DFT results

We ran PBEsol on rescaled r²SCAN geometries on N at a vacancy trap on the Si sublattice of rhodium silicide (RhSi) in Pnma, #62 (relative to the vacancy-free host, N adjacent to 2 Si and 3 Rh, NH3 as N source and H2 as by-product, pure Si as reservoir for the removed Si) (remark: not checked against measurements) and found that its solution energy (without zero-point energy) is 5.39 eV and its solution energy (with zero-point energy from r2SCAN) is 4.95 eV.
We ran PBE0-D3(BJ)//ωB97X-D3(BJ) on the SiCl(OH) + Cl⁻ channel of DEA to gaseous SiCl2(OH) (remark: not checked against measurements) and found that its thermochemical threshold energy at 0 K is -0.65 eV.
We ran r2SCAN on MgIn in P4/mmm and found that its lattice constant a is 3.2201 Å and its lattice constant c is 4.3762 Å. When MgIn (P4/mmm) is measured, a = 3.239, c = 4.392 Å (diffraction).
When the gas-phase ion-pair formation e⁻ + GaMe2(OPh) → GaMe2⁺ + OPh⁻ + e⁻ is calculated with PBE0-D3(BJ)//ωB97X-D3(BJ) (remark: not checked against measurements), the thermochemical threshold energy at 0 K is 7.09 eV.
When a lone Ru adatom on Ru(0001) strained biaxially by +3% is calculated with RPBE (remark: not checked against measurements), the hopping diffusion barrier in the easiest direction is 0.598 eV.
When intermetallic Hf2Ni in I4/mcm, #140 (r2SCAN-optimized geometry) is calculated with r²SCAN + Boltzmann transport with a constant relaxation time (remark: this method missed its lab check on Hall coefficients for a constant mean free path; a component's sign depends on the scattering that is assumed), the ordinary weak-field Hall coefficient at 295 K (negative if electron-like) (field along a) is 1.29 ×10⁻¹⁰ m³/C, the ordinary weak-field Hall coefficient at 295 K (negative if electron-like) (field along c) is -1.24 ×10⁻¹⁰ m³/C and the ordinary weak-field Hall coefficient at 295 K (negative if electron-like) (averaged over directions) is 0.448 ×10⁻¹⁰ m³/C.
When a Si atom (in Cl3Si; bonded to 3 Cl, and to O of the surface) of reacted SiCl4 (split into Cl3Si (on O) and Cl (on Ga)) on amorphous InGaZnO4 with 6.9 OH per nm² (coverage 0.86 per nm²) is calculated with r²SCAN ΔSCF on r²SCAN+rVV10 geometries (remark: not checked against measurements; one small patch, and a learned potential made the glass; the surface is metastable, as it has a lower form; other products may be lower), the core-level Si 2p3/2 binding-energy shift (relative to Si bonded to 4 Cl in gaseous SiCl4) is -1.85 eV, the initial-state part of the Si 2p3/2 shift (relative to Si bonded to 4 Cl in gaseous SiCl4) is -0.90 eV and the final-state (screening) part of the Si 2p3/2 shift (relative to Si bonded to 4 Cl in gaseous SiCl4) is -0.95 eV.
When an O vacancy (charge +1; the missing O was bonded to 3 Ga; nearest metals Ga at 1.7 Å, Ga at 2.7 Å, Ga at 2.7 Å, Ga at 3.2 Å and Ga at 3.3 Å) in amorphous In-Ga-O with In:Ga = 1:5 is calculated with LAK on r²SCAN geometries (remark: not checked against measurements; a learned potential made the glass; this form is never the stable one in HSE06), the standard deviation of the whole ESR pattern from In, Ga and H hyperfine splittings is 167.6 mT, the standard deviation of the whole ESR pattern from In, Ga and H hyperfine splittings (without the nucleus that adds most) is 22.0 mT and the participation ratio of the spin (as a share of a cell of about 180 atoms) is 0.020.